Calculated properties

EAM (force field) predicts that dhcp silver (started as P63/mmc) has a cell volume per atom of 17.1 Å³ per atom. Experiment gives it a volume of 18.04 Å³/atom (diffraction).

rev-vdW-DF2 predicts that monoclinic Al1 B1 N2 [No. 6] (+5.4% shear strain between [010] and [100]) has a B0 of 138 GPa.